Computed values

TiCuAl2 (R3m); LDA; average DOS within approximately ±0.2 eV of the Fermi level: 0.605 states/eV per atom; average Fermi velocity: 3.134 10⁵ m/s
trigonal Ag2 Al1 Cu1 (P3m1, No. 156); GGA-PBEsol; average DOS within approximately ±0.2 eV of the Fermi level: 0.202 states/eV per atom
monoclinic Al1 Ga3 N2 P2 (Cm, No. 8), uniaxial ε_[010] = -2.4%, ε$_⊥$ = 0; r²SCAN; average DOS within approximately ±0.2 eV of the Fermi level: 0.029 states/eV per atom; total energy per atom referenced to zero strain: 6.978 meV atom⁻¹; uniaxial stress (tension positive): -6.129 GPa
tetragonal Ba2 P1 Pd4 Si3 (P4mm, No. 99); PW91 (remark: doubtful: the k-mesh, or the interpolation on it, may be too coarse); average DOS within approximately ±0.2 eV of the Fermi level: 0.435 states/eV per atom
orthorhombic Ni3 Pd1 (Cmmm, No. 65), -3.6% isotropic strain within the (100) plane; r²SCAN; average DOS within approximately ±0.2 eV of the Fermi level: 0.971 states/eV per atom; spin polarisation near the Fermi level: -71.53 %; maximum local spin moment: 0.884 Bohr magnetons
In2GaTe4 (P3m1); LDA; average DOS within approximately ±0.2 eV of the Fermi level: 0.452 states/eV per atom
CaCu5-type LaCo$_5$; GGA-PBE; average DOS within approximately ±0.2 eV of the Fermi level: 1.670 states/eV per atom; spin polarisation near the Fermi level: -81.70 %; maximum local spin moment: 1.511 Bohr magnetons [experiment: ordered moment = 1.6 μB (for Co, 293 K, time-of-flight neutron powder diffraction)]
hexagonal P1 W1 (P$\bar{6}$m2, No. 187); GGA-PBEsol; average DOS within approximately ±0.2 eV of the Fermi level: 0.379 states/eV per atom; average Fermi velocity: 6.872 10⁵ m/s; Voigt–Reuss–Hill shear modulus: 152.4 GPa; Young's modulus (Voigt–Reuss–Hill average): 382.3 GPa; C11: 394.4 GPa; C12: 145.4 GPa
FeNi (P4/mmm), on the lattice of FePt; PBE+rVV10L; average DOS within approximately ±0.2 eV of the Fermi level: 0.895 states/eV per atom; average Fermi velocity: 3.823 10⁵ m/s; spin polarisation near the Fermi level: -61.90 %; maximum local spin moment: 2.914 Bohr magnetons [experiment: unstrained FeNi (alloy, Fm-3m): ordered moment = 2.6 μB (for Fe, neutron diffuse scattering)]
α-Hf; GGA-PBEsol; average DOS within approximately ±0.2 eV of the Fermi level: 0.790 states/eV per atom; average Fermi velocity: 3.952 10⁵ m/s
rhombohedral Al2 N1 P1 (R$\bar{3}$m, No. 166); AM05; average DOS within approximately ±0.2 eV of the Fermi level: 0.205 states/eV per atom; average Fermi velocity: 8.179 10⁵ m/s
SrPd2AsBi (I4mm), on the lattice of SrPd2AsSb; r²SCAN; average DOS within approximately ±0.2 eV of the Fermi level: 0.374 states/eV per atom
tetragonal Nb1 O6 Sr2 Ti1 (P4/mmm, No. 123), +2.4% [001] uniaxial strain; GGA-PBEsol; average DOS within approximately ±0.2 eV of the Fermi level: 0.194 states/eV per atom; total energy per atom referenced to zero strain: 6.364 meV atom⁻¹; uniaxial stress (tension positive): 6.728 GPa
AlB2-type CaSi$_2$; LAK; average DOS within approximately ±0.2 eV of the Fermi level: 0.461 states/eV per atom; average Fermi velocity: 7.173 10⁵ m/s; total-energy difference E − E_R$\bar{3}$m: 145.7 meV atom⁻¹
hexagonal Ge1 Pd6 Si2 (P$\bar{6}$, No. 174), +3% equibiaxial strain in (0001), other strain components zero; GGA-PBE (remark: doubtful: the k-mesh, or the interpolation on it, may be too coarse); average DOS within approximately ±0.2 eV of the Fermi level: 0.240 states/eV per atom
AlB3N3P (P3m1), at 0.5 GPa; r²SCAN; average DOS within approximately ±0.2 eV of the Fermi level: 0.087 states/eV per atom
orthorhombic Au1 Cu1 Sn2 (Imm2, No. 44), -1.5% [010] uniaxial strain; GGA-PBE; average DOS within approximately ±0.2 eV of the Fermi level: 0.306 states/eV per atom
hexagonal C2 Sc1 Zn3 (P6/mmm, No. 191), in the LaZn$_3$C$_2$ lattice; GGA-PBEsol (remark: doubtful); average DOS within approximately ±0.2 eV of the Fermi level: 0.416 states/eV per atom
monoclinic Bi1 S2 Se2 Ta1 (Cm, No. 8), +1.5% [010] uniaxial strain; GGA-PBE; average DOS within approximately ±0.2 eV of the Fermi level: 0.257 states/eV per atom
α-Sn (Fd$\bar{3}$m, No. 227); r2SCAN+rVV10; average DOS within approximately ±0.2 eV of the Fermi level: 0.028 states/eV per atom
trigonal Al1 Cu3 In5 (P3m1, No. 156); GGA-PBEsol; average DOS within approximately ±0.2 eV of the Fermi level: 0.331 states/eV per atom
Br1 Co1 S1, 2D sheet; LDA (remark: doubtful); average DOS within approximately ±0.2 eV of the Fermi level: 0.330 states/eV per atom
trigonal Ga1 Ge2 Sb1 Te5 (P3m1, No. 156); LAK; average DOS within approximately ±0.2 eV of the Fermi level: 0.254 states/eV per atom
S1 Te1 Ti1, 2D sheet; revPBE; average DOS within approximately ±0.2 eV of the Fermi level: 0.307 states/eV per atom